crystal, space group, system, experiment, theory, remark, result
Na2W2O7, Cmce, -, volume = 14.36 Å³/atom (diffraction), PBE+U, -, volume 15.2 Å³/atom
CsYHgSe3, Cmcm, -, "volume = 30.65 Å³/atom (153 K, diffraction)", r²SCAN0, -, volume 31.7 Å³/atom
BaHgSe2, Pmc2_1, -, -, BEEF-vdW, -, formation energy -1.15 eV/atom
zinc-blende GaAs, F-43m, -, "C44 = 59.5 GPa (zinc blende, single crystal, 300 K)", OFR2, -, elastic constant C33 116 GPa; elastic constant C44 57.5 GPa; elastic constant C66 57.5 GPa
CeTe3, Cmcm, -, -, r²SCAN+rVV10, in its own antiferromagnetic order, magnetic moment 0.00 μB/atom
Na2In2SiS6, Cc, -, -, RPBE, -, formation energy -0.84 eV/atom
zero-dimensional perovskite Cs4PbBr6, R-3c, -, "Cs4PbBr6 (R-3c): highest zone-centre phonon = 126 cm⁻¹ (film, Raman spectroscopy)", DFT (r2SCAN), without LO-TO splitting, highest zone-center phonon 122 cm-1
zinc-blende GaSb, F-43m, -, formation enthalpy = -41.8 kJ/mol (298 K), optB86b-vdW, -, formation energy -0.13 eV/atom
pyrite-type NiS2, -, -, formation enthalpy = -131.4 kJ/mol (298 K), "MACE-MPA-0 (a learned potential that was trained on PBE), at its own relaxed structure and not DFT's", -, formation energy -0.23 eV/atom
antifluorite Mg2Ge, Fm-3m, -, "formation enthalpy = -115.2 kJ/mol (cubic, 298 K)", rev-vdW-DF2, -, formation energy -0.31 eV/atom
scheelite-type LiLuF4, -, -, "band gap = 10.4 eV (scheelite, single crystal)", vdW-DF-cx, -, calculated least direct gap 7.49 eV
orthorhombic SiS2, -, -, volume = 24.96 Å³/atom (diffraction), r²SCANh, -, volume 26.6 Å³/atom
B20 FeGe, P213, -, -, B3LYP, -, formation energy 0.26 eV/atom
Co2Al5, P6_3/mmc, -, -, rVV10, -, magnetic moment 0.00 μB/atom
spinel LiTi2O4, Fd-3m, -, -, DFT-PBE, "the same as without the splitting, since it is a metal in PBE", highest phonon at Γ with LO-TO splitting 615 cm⁻¹
CuHg(SeO3)2, P2_1/c, -, -, vdW-DF2, -, lattice constant a 7.888 Å; lattice constant b 10.819 Å; lattice constant c 7.672 Å; cell angle β 94.25 degrees
Mn2SiO4, Pnma, -, "shear modulus = 54.6 GPa (ultrasonic resonance), Poisson's ratio = 0.32 (single crystal, 295 K, Brillouin spectroscopy)", r²SCANh, -, isotropic shear modulus 53.8 GPa; isotropic Young's modulus 142 GPa; isotropic Poisson's ratio 0.321; elastic constant C11 168 GPa; elastic constant C12 95.3 GPa; elastic constant C13 89.1 GPa
C15 GdFe2, Fd-3m, -, "formation enthalpy = -34.79 kJ/mol (298 K, solution calorimetry in molten Al)", DFT (r2SCAN), -, formation energy 0.01 eV/atom
Re2P, Pnma, -, bulk modulus = 304 GPa (powder), rVV10, -, bulk modulus 278 GPa
WTe2, Pmn2_1, -, "a = 3.496, b = 6.282, c = 14.073 Å (orthorhombic Td, earlier experimental lattice parameter, on the paper's own axes)", DFT-PBEsol, -, lattice constant a 3.452 Å; lattice constant b 6.250 Å; lattice constant c 14.280 Å
Ba2GdInTe5, Cmc2_1, geometry: r2SCAN-rVV10, -, LC-ωPBE, -, calculated band gap 5.67 eV
bcc Fe, Im-3m, -, "volume = 11.78 Å³/atom (298 K, diffraction)", RPBE, -, volume 11.7 Å³/atom
CrB-type ZrPd, -, -, ZrPd (Cm): formation enthalpy = -122.6 kJ/mol (high-temperature mixing calorimetry at 1400 K), SCAN, -, formation energy -0.79 eV/atom
Cs3Bi2Br9 perovskite, -, -, volume = 38.79 Å³/atom (diffraction), DFT (r2SCAN), -, volume 39.7 Å³/atom
NaBrO3, P2_13, -, "refractive index = 1.617 (single crystal, at 589 nm, 298 K)", revPBE, "of the electrons alone, at long wavelengths", refractive index 1.58; birefringence 0.000
Mg3Al2Si3O12, Ia-3d, -, "C44 = 91.6 GPa (pyrope, garnet, single crystal, 298 K)", DFT-PBE, -, elastic constant C33 267 GPa; elastic constant C44 80.7 GPa; elastic constant C66 80.7 GPa
Mo, Im-3m, -, "shear modulus = 126 GPa (bcc), Young's modulus = 320 GPa (bcc, 293 K), Poisson's ratio = 0.31 (polycrystal, arc-cast), C11 = 460 GPa (bcc, single crystal, 298 K), C12 = 176 GPa (bcc)", OFR2, -, isotropic shear modulus 125 GPa; isotropic Young's modulus 326 GPa; isotropic Poisson's ratio 0.305; elastic constant C11 491 GPa; elastic constant C12 172 GPa; elastic constant C13 172 GPa
V2GeC, P6_3/mmc, -, -, PBE0, -, elastic constant C33 367 GPa; elastic constant C44 193 GPa; elastic constant C66 88.3 GPa
Ag2Mo2O7, P-1, -, -, hybrid DFT (HSE06), "it relaxed far from the starting structure; of the electrons alone, at long wavelengths", refractive index 2.05; birefringence 0.166
beta-K2SO4-type Tl2SeO4, -, -, "a = 7.939, b = 6.084, c = 10.965 Å (diffraction, on the paper's own axes)", DFT-PBEsol, it relaxed far from the starting structure, lattice constant a 7.870 Å; lattice constant b 5.796 Å; lattice constant c 11.378 Å
skutterudite CeOs4P12, -, -, "bulk modulus = 150 GPa (filled skutterudite, LaFe4P12 type, x-ray diffraction)", OFR2, -, bulk modulus 185 GPa
TlBiTe2, R-3m, -, "a = 4.509, c = 23.13 Å (F5_1)", HSE06+D3, -, lattice constant a 4.447 Å; lattice constant c 23.053 Å